With HSE06+D3(BJ), we obtain for ε-InSe (P-6m2) a calculated smallest direct gap of 1.171 eV. Experimentally, it has a band gap of 1.31 eV (4 K, near-band-edge photoluminescence peak).
With DD-r2SCANH, we obtain for cubic Cs$_{2}$HfBr$_{6}$ a calculated smallest direct gap of 5.929 eV.
Calculations on HfGeO$_{4}$ (I4$_{1}$/amd) with B1WC yield a calculated smallest direct gap of 5.922 eV.
With HSE12, we obtain for magnesium zinc oxide (Mg$_{6}$ZnO$_{7}$) (Immm) a calculated smallest direct gap of 6.120 eV.
Calculations on cubic Cu$_{3}$N with WC yield a calculated smallest direct gap of 0.695 eV. In the lab, Cu3N (Pm-3m) shows a smallest direct gap of 2.21 eV (film, deposited in pure N2 at 3.5 Pa, Tauc plot).
With HSE06, we obtain for Ba3SrO4 (Pm-3m) (+4.5% shear strain between [110] and [001]) a calculated smallest direct gap of 3.434 eV.
Calculations on sodium calcium scandium fluoride (NaCaScF$_{6}$) (P3) with HSE06 yield a calculated smallest direct gap of 8.912 eV.
With HSE06, we obtain for zirconium selenide (ZrSe$_{2}$) (P2$_{1}$/m) a calculated smallest direct gap of 1.648 eV. As measured, ZrSe2 (P-3m1) has a smallest direct gap of 1.61 eV.